First-principles data

compound  space group  case  theory  calculated band gap [eV]  experiment
Pd7Al  Fm-3m  on the lattice of Ag7Al  PBEsol  0.00  -
antiperovskite Sr₃NSb  Pm3̄m  -2% biaxial strain in the (001) plane  HSE06  0.81  unstrained Sr3NSb (Pm-3m): band gap 1.15 eV (powder, diffuse reflectance)
CaInVF6  P312  -2.25% uniaxial strain along [0001]  r2SCAN  1.02  -
Al₃GaSc₄N₈  R3m  -  DD-r2SCANH  1.37  -